PBE+U gives orthorhombic Tl4MnInF9 (No. 26) a unit cell dimension a of 7.168 Å, a b-axis lattice constant of 10.94 Å and a cell length c of 7.089 Å.

LDA predicts that rhombohedral MgZrBi2 (No. 166) has an E_f of -0.2 eV atom⁻¹.

PBEsol gives orthorhombic BaSrHf2O6 (No. 38) (remark: doubtful) a direction-averaged hole mass mh (harmonic mean) of 1.262 m_e.

r²SCAN predicts that orthorhombic Hf4ZrCN4 (No. 44) (-2.4% biaxial strain in the (001) plane) has an electronic density of states near the Fermi level (within about 0.2 eV) of 0.264 states/eV per atom and a mean in-plane normal stress in the tension-positive convention of -14.80 GPa.

PBEsol gives cubic Be4TeO7 (No. 216) (at 6 GPa) (remark: without LO-TO splitting) a top zone-centre optical mode of 990 cm⁻¹.

MS2 predicts that cubic Ga4SbAs3 (No. 215) has an E_f of -0.3 eV atom⁻¹.

In experiments on HAlO2 (Pnma), the volume is 7.37 Å³/atom (diffraction). PBEsol predicts that diaspore (HAlO2) has a mean atomic volume of 7 Å³/atom.

WC predicts that AlGaN2 (R-3m) (on the lattice of ScGaN2) has a computed band gap of 1.1 eV.

PBEsol predicts that orthorhombic Pt3B (No. 62) has an electronic density of states near the Fermi level (within about 0.4 eV) of 0.511 states/eV per atom.

r²SCAN gives monoclinic Pt2Pd2GeSi3 (No. 6) (-2.4% biaxial strain in the (001) plane) an electronic density of states near the Fermi level (within about 0.2 eV) of 0.281 states/eV per atom.

vdW-DF-cx gives AgNiAsCl (R3m) (+0.75% biaxial strain in the (0001) plane) an electronic density of states near the Fermi level (within about 0.2 eV) of 0.696 states/eV per atom, a ⟨vF⟩ of 2.717 10⁵ m/s, a strain energy per atom of 0.812 meV per atom and a mean in-plane normal stress in the tension-positive convention of 0.722 GPa.

PBEsol predicts that orthorhombic CdHgZnSe3 (No. 21) has a mean atomic volume of 26 Å³/atom.

PET-OMAD-S (machine-learned potential) predicts that monoclinic In4B2P5As (No. 6) has a lowest ω_opt(Γ) (< 0 if imaginary) of 44.31 cm⁻¹.

PET-OMAD-S (machine-learned potential) predicts that orthorhombic In4GaN5 (No. 44) has an arithmetic mean of the Voigt and Reuss shear moduli of 56.69 GPa, an aggregate Young's modulus Y (VRH) of 149.5 GPa, a polycrystalline Poisson's ratio ν (Hill average) of 0.319, a Vickers hardness (empirical model) of 8.560 GPa, a polycrystalline longitudinal sound velocity of 5.596 km/s and a polycrystalline transverse sound velocity of 2.888 km/s.

PBEsol gives a two-dimensional crystal of iron(II) chloride (FeCl2) an electronic density of states near the Fermi level (within about 0.2 eV) of 0.707 states/eV per atom, a degree of spin polarisation around EF of -100 % and a largest local magnetic moment (spin contribution) of 3.452 μB.

MACE-MPA-0 (machine-learned potential) gives monoclinic Ge2Sb2SeTe4 (No. 8) (-4.5% biaxial strain in the (010) plane) a mean atomic volume of 29 Å³/atom.

PBE gives CuZr (Pm-3m) a mean atomic volume of 18 Å³/atom.

GW (G0W0 from PBE) gives hexagonal Mg4As2S (No. 187) a computed Eg (direct) of 1.383 eV.

LDA predicts that orthorhombic caustic soda (NaOH) (No. 57) (+1.5% biaxial strain in the (010) plane, other dimensions held) (remark: doubtful: it relaxed to a cell whose proportions differ from the given one's by over 8%) has a computed band gap of 3.7 eV.

PBE+D3(BJ) predicts that InGa3Se3S (P3m1) (-0.8% biaxial strain in the (0001) plane) has a unit cell dimension a of 3.755 Å, a mass density of 5.052 g/cc, an average distance from each atom to its closest neighbor of 2.482 Å, a distance from selenium to the closest atom in its first coordination shell of 2.468 Å, a longest Se–X distance (X = first-shell neighbor) of 2.604 Å and a strain along the (0001) plane normal of 0.424 %.

EAM (force field) predicts that TiTaW2 (P4/mmm) has a lowest ω_opt(Γ) (< 0 if imaginary) of 101.0 cm⁻¹.

PBEsol predicts that monoclinic Ta8Nb2Ge5 (No. 12) has an E_f of 0.0 eV atom⁻¹.

PBEsol predicts that a two-dimensional crystal of TiPtSTe3 (-1.5% biaxial strain in its plane) has an average distance from each atom to its closest neighbor of 2.526 Å, a height difference Δz between the highest and lowest atoms of 3.496 Å, a distance from sulfur to the closest atom in its first coordination shell of 2.352 Å and a longest S–X distance (X = first-shell neighbor) of 2.469 Å.

AM05 gives a two-dimensional crystal of lead monoxide (PbO) a lowest ω_opt(Γ) (< 0 if imaginary) of 78.41 cm⁻¹.